B20 RuSi, +1.5% [001] uniaxial strain; DFT-r2SCAN (remark: without LO-TO splitting); maximum zone-center phonon frequency (no LO-TO splitting) 445 cm^-1
calcium oxide (CaO₂) [Immm]; DFT (LDA) (remark: without LO-TO splitting); maximum zone-center phonon frequency (no LO-TO splitting) 933 cm^-1
Y-Rh-Pt-Zn compound YRhPtZn [F4̄3m]; DFT-HSE06 (remark: without LO-TO splitting); maximum zone-center phonon frequency (no LO-TO splitting) 200 cm^-1
ordered Sn₀.₃₇₅Si₀.₁₂₅Ge₀.₅ [Amm2]; DFT-PBEsol (remark: without LO-TO splitting); maximum zone-center phonon frequency (no LO-TO splitting) 332 cm^-1
TiPtS2Se2 [P-3m1]; rVV10 (remark: without LO-TO splitting); maximum zone-center phonon frequency (no LO-TO splitting) 316 cm^-1
Ag₂HgSnS₂Se₂ [Fmm2], (001) biaxial strain, ε∥ = +2.4%, ε⊥ = 0; PET-OMAD-S (machine-learned potential) (remark: without LO-TO splitting); maximum zone-center phonon frequency (no LO-TO splitting) 285 cm^-1
orthorhombic WB, +0.5% [001] uniaxial strain; DFT-HSE06 (remark: without LO-TO splitting); maximum zone-center phonon frequency (no LO-TO splitting) 659 cm^-1
MgGeSe₂ [P6₃mc]; r²SCAN+rVV10 (remark: without LO-TO splitting); maximum zone-center phonon frequency (no LO-TO splitting) 318 cm^-1
Ca-Sn-Al compound Ca₂Sn₃Al [Cm], at the lattice parameters of Ca₂Ga₃Al; DFT-PBEsol (remark: without LO-TO splitting); maximum zone-center phonon frequency (no LO-TO splitting) 342 cm^-1
Mg4ZnS2Se3 [Imm2]; DFT-r2SCAN (remark: without LO-TO splitting); maximum zone-center phonon frequency (no LO-TO splitting) 369 cm^-1
Ni-Pt-Pd-Bi compound NiPtPd₈Bi₂ [C2/m], 3 GPa; PET-MAD-S 1.6 (machine-learned potential) (remark: without LO-TO splitting); maximum zone-center phonon frequency (no LO-TO splitting) 196 cm^-1
gallium aluminum oxide (Ga₂Al₃O₈) [C2/m], (010) plane strained biaxially by +2%; DFT-PBEsol (remark: without LO-TO splitting); maximum zone-center phonon frequency (no LO-TO splitting) 731 cm^-1
beta-TaNO [P2₁/c]; DFT-PBEsol (remark: without LO-TO splitting); maximum zone-center phonon frequency (no LO-TO splitting) 829 cm^-1; vs measured: highest zone-centre phonon 835 cm⁻¹ (powder, Raman at ambient conditions)
Mn-Co-Al-In compound MnCo₄Al₂In [Pmmm]; DFT-r2SCAN (remark: doubtful; without LO-TO splitting); maximum zone-center phonon frequency (no LO-TO splitting) 341 cm^-1
Cs₂KMoBrF₅ [I4mm], (001) plane strained biaxially by -3%; DFT-PBEsol (remark: without LO-TO splitting); maximum zone-center phonon frequency (no LO-TO splitting) 483 cm^-1
Al₅P₂As₂Sb [R3m], 6 GPa; GFN1-xTB (tight binding) (remark: without LO-TO splitting); maximum zone-center phonon frequency (no LO-TO splitting) 513 cm^-1
anatase TiO2 [I41/amd], +1.5% uniaxial strain along [100], other dimensions held; DFT-r2SCAN (remark: without LO-TO splitting); maximum zone-center phonon frequency (no LO-TO splitting) 619 cm^-1; vs measured: unstrained TiO2 (anatase, I41/amd): highest zone-centre phonon 639 cm⁻¹ (powder, Raman)
Ag₂SiS₂Te [Imm2]; DFT-r2SCAN (remark: without LO-TO splitting); maximum zone-center phonon frequency (no LO-TO splitting) 551 cm^-1
In₃GaP₃As [R3m]; DFT-PBEsol (remark: without LO-TO splitting); maximum zone-center phonon frequency (no LO-TO splitting) 351 cm^-1
HfZrRu2Sn2 [P-4m2]; DFT-HSE06 (remark: without LO-TO splitting); maximum zone-center phonon frequency (no LO-TO splitting) 181 cm^-1
Ca-Au-Pd compound Ca₂AuPd [P4/mmm]; optPBE-vdW (remark: without LO-TO splitting); maximum zone-center phonon frequency (no LO-TO splitting) 199 cm^-1
cobalt silicide (CoSi) [Pnma]; DFT-HSE06 (remark: without LO-TO splitting); maximum zone-center phonon frequency (no LO-TO splitting) 439 cm^-1; vs measured: CoSi (B20 cubic, P213): highest zone-centre phonon 423.4 cm⁻¹ (single crystal, 40 K, inelastic neutron scattering)
BaNbP₂O₈ [C2/m]; DFT-PBEsol (remark: without LO-TO splitting); maximum zone-center phonon frequency (no LO-TO splitting) 1155 cm^-1
Nb-Pt compound Nb₇Pt [I4/mmm]; DFT-HSE06 (remark: without LO-TO splitting); maximum zone-center phonon frequency (no LO-TO splitting) 250 cm^-1
BaZn [Pm-3m]; DFT-PBEsol (remark: without LO-TO splitting); maximum zone-center phonon frequency (no LO-TO splitting) 105 cm^-1
InAl2NP2 [I-4m2], +2.25% shear strain between [100] and [001]; DFT-PBEsol (remark: without LO-TO splitting); maximum zone-center phonon frequency (no LO-TO splitting) 484 cm^-1
Ga3PN2 [Cmc21]; DFT-PBEsol (remark: without LO-TO splitting); maximum zone-center phonon frequency (no LO-TO splitting) 608 cm^-1
strontium indium tantalum oxide (Sr₂InTaO₆) [Fm3̄m]; DFT-PBEsol (remark: without LO-TO splitting); maximum zone-center phonon frequency (no LO-TO splitting) 865 cm^-1
Ga4BAs5 [R3m], -0.5% uniaxial strain along [11-20]; DFT-r2SCAN (remark: without LO-TO splitting); maximum zone-center phonon frequency (no LO-TO splitting) 637 cm^-1
GaNbO4 [I41md]; DFT-r2SCAN (remark: without LO-TO splitting); maximum zone-center phonon frequency (no LO-TO splitting) 843 cm^-1
gallium sulfide (Ga₂S₃) [R3̄]; DFT-r2SCAN (remark: without LO-TO splitting); maximum zone-center phonon frequency (no LO-TO splitting) 354 cm^-1; vs measured: Ga2S3 (Cc): highest zone-centre phonon 407 cm⁻¹ (powder, Raman scattering)
AuAsO₂ [P2₁/m], (001) plane strained biaxially by -0.8%; DFT-r2SCAN (remark: doubtful: this method may have relaxed the cell to another structure than the given one; without LO-TO splitting); maximum zone-center phonon frequency (no LO-TO splitting) 747 cm^-1